Simulation summary

At the GGA-PBE level, Na2CaOF2 (P4/mmm, no. 123) (-0.5% biaxial strain in the (001) plane) shows a volume of 17 Å³/atom.
At the MACE-MPA-0 (machine-learned potential) level, Os2B3C (Pmn21) shows a volume of 9 Å³/atom.
According to GGA-PBE, FeS (P6_3/mmc, no. 194) has a volume of 12 Å³/atom. When it is measured, the volume is 14.47 Å³/atom (diffraction).
At the PBE+U level, Gd4ScRu24 (I-43m, no. 217) shows a volume of 16 Å³/atom.
According to GGA-PBE, Mn3Ni6InGa2 (P-3m1, no. 164) has a volume of 13 Å³/atom.
At the LDA level, GeSn2 (I-4m2, no. 119) shows a volume of 29 Å³/atom.
At the r²SCAN level, Sr2PbTi3O9 (P4/mmm, no. 123) (+0.5% biaxial strain in the (001) plane) shows a volume of 12 Å³/atom.
According to SCAN, cubic spinel Ge3N4 has a volume of 10 Å³/atom.
At the GGA-PBEsol level, beta-quartz SiO2 shows a volume of 14 Å³/atom. In experiments on it, the volume is 13.23 Å³/atom (diffraction).
According to rev-vdW-DF2, GeBi2Sb2I2 (R-3m, no. 166) has a volume of 34 Å³/atom.
At the GGA-PBE level, ordered CdS0.5Se0.5 (Cm, no. 8) shows a volume of 28 Å³/atom.
At the Stillinger-Weber (force field) level, CdHg3STe3 (Pmm2) shows a volume of 31 Å³/atom.
At the rev-vdW-DF2 level, PbMgS2 (P3m1, no. 156) shows a volume of 28 Å³/atom.
According to GGA-PBE, ScAlO3 (R3c, no. 161) (at 2.5 GPa) has a volume of 10 Å³/atom. Experiment gives ScAlO3 (Pnma) at ambient pressure a volume of 9.30 Å³/atom (293 K, diffraction).
According to PET-OMAD-S (machine-learned potential), ordered ZnSe0.5Te0.5 (P3m1, no. 156) (-1% biaxial strain in the (10-10) plane) has a volume of 25 Å³/atom.
According to PBE+D3(BJ), NbWS2Se2 (P3m1, no. 156) has a volume of 19 Å³/atom.
At the LDA level, Y2VPO8 (I-4m2, no. 119) (-3% biaxial strain in the (001) plane) shows a volume of 12 Å³/atom.
At the PET-OMAD-S (machine-learned potential) level, Au2Bi (P63/mmc) shows a volume of 21 Å³/atom. In the lab, Au2Bi (Fd-3m) shows a volume of 20.87 Å³/atom (diffraction).
At the PET-OMat-S (machine-learned potential) level, TiCr4C5 (R-3m) shows a volume of 9 Å³/atom.
According to r²SCAN, NaCdP (P63mc) has a volume of 25 Å³/atom.
At the GGA-PBEsol level, Mn3Fe4Co (C2/m, no. 12) shows a volume of 11 Å³/atom.
According to LDA, t-Te (-1.5% biaxial strain in the (0001) plane) has a volume of 31 Å³/atom. Experimentally, unstrained Te (P3121) has a volume of 33.94 Å³/atom (diffraction).
At the PBE+D3 level, LaCuNCl (R3m) shows a volume of 23 Å³/atom.
At the PBE+D3(BJ) level, ordered MoSe1.75Te0.25 (Pm, no. 6) shows a volume of 20 Å³/atom.
At the GGA-PBEsol level, w-AlN (+0.5% biaxial strain in the (0001) plane) shows a volume of 11 Å³/atom. When unstrained AlN (P63mc) is measured, the volume is 10.43 Å³/atom (diffraction).
According to PET-OMat-S (machine-learned potential), TiSi7C8 (P3m1, no. 156) (-4.5% biaxial strain in the (0001) plane) has a volume of 10 Å³/atom.
At the GGA-PBEsol level, Pb2ZrSnO6 (Amm2, no. 38) (+2% biaxial strain in the (001) plane) shows a volume of 14 Å³/atom.
At the r²SCAN level, ordered Ta0.5Nb0.5C (C2/m, no. 12) shows a volume of 11 Å³/atom.
According to r²SCAN, LiBiTeO6 (Imma, no. 74) (+0.5% biaxial strain in the (001) plane) has a volume of 16 Å³/atom.
At the GGA-PBE level, ordered In0.5Ga0.5AlO3 (Cm, no. 8) shows a volume of 11 Å³/atom.
According to MACE-MPA-0 (machine-learned potential), Ti3MoAl8 (Amm2) has a volume of 16 Å³/atom.
According to GGA-PBE, Au2CuInSn (P3m1, no. 156) (-3% biaxial strain in the (11-20) plane) has a volume of 20 Å³/atom.